Computed values

According to r2SCAN, rhombohedral HfSi4CGe4 (R3m, rhombohedral) (at 5 gigapascals) has a cell volume per atom of 18.2 Å^3/atom.
According to PBEsol, orthorhombic ordered PbS0.25Se0.75 (Pmmm, orthorhombic) has a cell volume per atom of 27.7 Å^3/atom.
At the r²SCAN+rVV10 level, hexagonal NbSTe (P-6m2, hexagonal) shows a cell volume per atom of 23.1 Å^3/atom.
At the MACE-MPA-0 (machine-learned potential) level, LiI (Fm-3m) shows a cell volume per atom of 27.7 Å^3/atom. In the lab, LiI (Fm-3m) shows a volume of 27.00 Å³/atom (diffraction).
At the MACE-MPA-0 (machine-learned potential) level, cubic NbMoCo4 (F-43m, cubic) (+2% uniaxial deformation along [111]) shows a cell volume per atom of 12.5 Å^3/atom.
At the WC level, tetragonal SnS2 (I-42d, tetragonal) (remark: doubtful: it relaxed to a cell whose proportions differ from the given one's by over 8%) shows a cell volume per atom of 27.4 Å^3/atom.
At the SevenNet-0 (machine-learned potential) level, CuInS2 (P63/mmc) shows a cell volume per atom of 23.4 Å^3/atom. When CuInS2 (I-42d) is measured, the volume is 21.22 Å³/atom (diffraction).
According to PBE, rhombohedral Y2Sc4InN7 (R3m, rhombohedral) (+2% equibiaxial strain in (11-20)) has a cell volume per atom of 13.0 Å^3/atom.
At the PW91 level, rhombohedral CaB2SnO6 (R-3, rhombohedral) shows a cell volume per atom of 11.3 Å^3/atom. In the lab, it shows a volume of 10.96 Å³/atom (diffraction).
According to PET-MAD-S 1.6 (machine-learned potential), AgP2 (P21/c) has a cell volume per atom of 19.0 Å^3/atom. Measurements on it find a volume of 18.76 Å³/atom (diffraction).
At the LDA level, rhombohedral PbHgSeTe (R3m, rhombohedral) (at 1.5 gigapascals) shows a cell volume per atom of 26.4 Å^3/atom.
According to LDA, orthorhombic PbMn2SeTe2 (Imm2, orthorhombic) has a cell volume per atom of 31.4 Å^3/atom.
At the GFN1-xTB (tight binding) level, zincblende GaN (F-43m, cubic) (at 4 gigapascals) shows a cell volume per atom of 12.4 Å^3/atom. Experiment gives GaN (P63mc) at ambient pressure a volume of 11.52 Å³/atom (diffraction).
At the LDA level, Ge2Ga2Se5 (P-3m1) shows a cell volume per atom of 20.8 Å^3/atom.
At the rev-vdW-DF2 level, trigonal FeTe2 (P-3m1, trigonal) shows a cell volume per atom of 22.8 Å^3/atom. In the lab, FeTe2 (Pnnm) shows a volume of 21.44 Å³/atom (diffraction).
According to PBEsol, hexagonal ScInO3 (P63/mmc, hexagonal) has a cell volume per atom of 12.8 Å^3/atom.
According to LDA, Co (Fm-3m) has a cell volume per atom of 10.1 Å^3/atom. Experiment gives Co (Fm-3m) a volume of 11.17 Å³/atom (diffraction).
According to WC, rhombohedral ordered Cd0.5Hg0.5S (R3m, rhombohedral) (-0.5% uniaxial deformation along [11-20]) has a cell volume per atom of 24.8 Å^3/atom.
According to PET-OMat-S (machine-learned potential), rhombohedral TaMoC2 (R-3m, rhombohedral) (+3.6% equibiaxial strain in (10-10)) has a cell volume per atom of 11.3 Å^3/atom.
At the PBEsol level, monoclinic NbTi3O8 (C2/m, monoclinic) shows a cell volume per atom of 10.7 Å^3/atom.
According to r2SCAN, rock-salt CaS (Fm-3m) has a cell volume per atom of 23.2 Å^3/atom. When it is measured, the volume is 23.03 Å³/atom (diffraction).
According to PBE+D3(BJ), LiGaSSe (P-3m1) (remark: doubtful: the cell's symmetry or starting geometry may have kept it from a lower structure) has a cell volume per atom of 21.2 Å^3/atom.
According to r²SCAN+rVV10, β-Ge3N4 (P63/m) (started as P63/m) has a cell volume per atom of 12.5 Å^3/atom.
At the PET-OMAD-S (machine-learned potential) level, α-quartz GeO2 (P3121) shows a cell volume per atom of 13.6 Å^3/atom. In experiments on it, the volume is 13.53 Å³/atom (diffraction).